Computed values

Q: What does DFT-PBEsol give for Al5GaAg [No. 123] (remark: without LO-TO splitting)?
A: The highest-frequency Γ mode without LO–TO splitting is 297 1/cm.

Q: What does DFT-r2SCAN give for orthorhombic barium disilicide (uniaxial strain ε = -1% along [010]) (remark: without LO-TO splitting)?
A: The highest-frequency Γ mode without LO–TO splitting is 507 1/cm.
As measured, BaSi2 (orthorhombic, Pnma) has a highest zone-centre phonon of 486 cm⁻¹ (film, Raman microscopy).

Q: What does DFT-r2SCAN give for AlGa2P3 [No. 186]?
A: The wavenumber of the lowest-lying optical phonon at the Brillouin zone centre (negative if imaginary) is 50.64 1/cm, the average lattice thermal conductivity at 300 K is 58.34 W/(m K), the κph(300 K) perpendicular to the c axis is 65.08 W/(m K), the lattice thermal conductivity in the c direction at 300 K is 44.87 W/(m K) and the average κL at 300 K (isotopically pure) is 60.12 W/(m K).

Task: estimate the DFT-PBEsol result for AlGa2ScN4 [No. 65] (under biaxial strain of +3% in the (010) plane, other dimensions fixed) (remark: doubtful: two programs disagree under PBEsol).
Answer: wavenumber of the lowest-lying optical phonon at the Brillouin zone centre (negative if imaginary) -80.42 1/cm

Task: estimate the DFT-PBEsol result for Ca2Zn3O5 [R-3m].
Answer: GH 49.72 GPa, aggregate Young's modulus Y (VRH) 134.4 GPa, C11 236.8 GPa, C12 128.4 GPa and C13 96.38 GPa

Q: What does DFT-PBEsol give for Bi2Sb4O8S [No. 2]?
A: The hole eff. mass (directional harmonic avg.) is 0.983 m_0, the GH is 20.56 GPa, the aggregate Young's modulus Y (VRH) is 48.19 GPa, the frequency of the highest optical mode at Γ in the computed cell is 668.1 1/cm, the νH is 0.172 and the vL (polycrystal) is 2.783 km/s.

Task: estimate the DFT-PBEsol result for cubic strontium fluoride (+3% [001]/[110] shear strain) (remark: without LO-TO splitting).
Answer: highest-frequency Γ mode without LO–TO splitting 289 1/cm
Measurements on unstrained SrF2 (fluorite, Fm-3m) find a highest zone-centre phonon of 383 cm⁻¹ (300 K).

Q: What does DFT-HSE06 give for Cs2ZrCl6 [P-3m1] (+1% uniaxial strain along [1-100])?
A: The calculated electronic band gap is 5.04 eV.
In experiments on Cs2ZrCl6 (Fm-3m), the optical gap is 4.77 eV (nanostructure, UV-visible absorption onset).

Task: estimate the DFT (LDA) result for InAu2ZnAl [P3m1].
Answer: density of electronic states g(E) within roughly 0.2 eV on either side of the Fermi level 0.256 states/eV per atom

Q: What does DFT-PBEsol give for TiYB4 [No. 71] (keeping the YZrB4 lattice)?
A: The calculated electronic band gap is 0.00 eV.

Task: estimate the SevenNet-0+D3(BJ) (machine-learned potential) result for tantalum arsenide (TaAs) [No. 109] (uniaxial strain ε = +1.5% along [001]) (remark: without LO-TO splitting).
Answer: highest-frequency Γ mode without LO–TO splitting 227 1/cm
In experiments on unstrained TaAs (non-centrosymmetric body-centred tetragonal, I41md), the highest zone-centre phonon is 260.9 cm⁻¹ (single crystal, 300 K, polarized Raman scattering).

Task: estimate the r2SCAN+rVV10 result for Pt3Rh [No. 221].
Answer: calculated electronic band gap 0.00 eV

Q: What does WC give for Sr2OIBr [No. 46] (remark: doubtful)?
A: The hole eff. mass (directional harmonic avg.) is 1.118 m_0.

Task: estimate the BEEF-vdW result for SnCdCu2Se3Te [No. 8] (biaxial ε∥ = -1%, (010) plane).
Answer: wavenumber of the lowest-lying optical phonon at the Brillouin zone centre (negative if imaginary) 41.45 1/cm

Q: What does DFT (LDA) give for Al3Nb2 [No. 43]?
A: The density of electronic states g(E) within roughly 0.2 eV on either side of the Fermi level is 0.593 states/eV per atom.

Q: What does DFT-PBEsol give for GaInNSb [No. 31]?
A: The compression modulus is 78 GPa.

Task: estimate the BEEF-vdW result for SrMg7O8 [P3m1].
Answer: GH 40.57 GPa, aggregate Young's modulus Y (VRH) 107.2 GPa, C11 156.0 GPa, C12 82.15 GPa and C13 72.26 GPa

Task: estimate the MACE-MPA-0+D3(BJ) (machine-learned potential) result for TiSn2S2Se4 [No. 164].
Answer: wavenumber of the lowest-lying optical phonon at the Brillouin zone centre (negative if imaginary) 18.38 1/cm

Task: estimate the DFT-r2SCAN result for V2TiMo3C6 [No. 156].
Answer: volume per atom 9.8 Å^3/atom

Task: estimate the DFT-PBEsol result for VSeTe [No. 12].
Answer: formation energy per atom -0.52 eV/atom

Task: estimate the DFT (LDA) result for GeIn4STe6 [No. 164] (remark: doubtful: it includes the strain energy of another functional's geometry).
Answer: formation energy per atom -0.22 eV/atom

Q: What does r2SCAN+D3(BJ) give for VLiF6 [No. 12] (uniaxial strain ε = -1.2% along [001])?
A: The wavenumber of the lowest-lying optical phonon at the Brillouin zone centre (negative if imaginary) is -47.49 1/cm, the mean high-frequency relative permittivity is 2.497 and the directionally averaged long-wavelength refractive index is 1.580.

Q: What does DFT-r2SCAN give for Al6As5Sb [P3m1]?
A: The hole eff. mass (directional harmonic avg.) is 0.298 m_0.

Task: estimate the r2SCAN+SOC result for AlZr3CN [No. 164].
Answer: formation energy per atom -1.16 eV/atom